The (100) surface of LaVO4 [P4/nbm] (11.5 Å film) was studied in LDA, where its CBM depth below vacuum equals 4.4 eV.
When undoped ScNbO4 (monoclinic wolframite-type, P2/c) is measured, the band gap is 4.8 eV (powder, UV-vis diffuse reflectance). Within r2SCAN+D3(BJ)-ATM, Re substituting for Nb in wolframite-type ScNbO4 [P2/c] (12.5% Re) is found to have a calculated maximum gap around the Fermi energy of 2.321 eV and a calculated ε(lowest unoccupied) − ε(highest occupied) of 0.678 eV.
The (010) facet of PdNiGeSi [Pmc21] (17.8 Å thick) was studied in r²SCAN, where its electron work function equals 4.3 eV.
Within BEEF-vdW, TiCo6Sn6 [P6/mmm] is found to have a net magnetic moment μ of 0.1 μB per atom.
A neutral Ga vacancy in InGaS2 [P63mc] (32-atom cell, from the pure elements) was studied in rev-vdW-DF2, where its formation energy equals 2.6 eV.
A sheet of ZrSSe [P2/m] (3 layers) was studied in vdW-DF, where its calculated direct band gap equals 0.686 eV.
Within HSE03, the (100) facet of ordered Ga0.4Al0.6P [C2] (4.3 Å thick) is found to have a calculated VBM–CBM gap of 1.6 eV.
The (110) facet of Fe6PtPdNi2 [P4mm] (3.7 Å thick) was studied in HSE06, where its density of states N(E) averaged over approximately E_F ± 0.2 eV equals 0.247 states/eV per atom, its electron spin polarization in an energy window around E_F equals -12.73 % and its maximum spin magnetic moment on a single atom equals 3.516 Bohr magnetons.
Experimentally, CsSnCl3 (Pm-3m) has an electron affinity of 3.47 eV (film, IPES aligned with DFT DOS). The (001) surface of monoclinic CsSnCl3 [P21/c] (7.7 Å film) was studied in r²SCAN, where its CBM depth below vacuum equals 2.7 eV.
Within MGGAC, the (100) facet of Cs2PtF4Cl2 [I4/mmm] (13.9 Å thick) is found to have a CBM depth below vacuum of 4.5 eV.
Neutral hydrogen at an interstitial site in LiLuTe2 [P-3m1] (36-atom supercell, elemental reference states) was studied in HSE06 (remark: doubtful: it includes the strain energy of another functional's geometry), where its formation energy equals 1.9 eV.
The (001) facet of PtGeTe [P213] (15.6 Å thick) was studied in r2SCAN+SOC (remark: doubtful: it includes the strain energy of another functional's geometry), where its E_surf equals 0.9 J/m².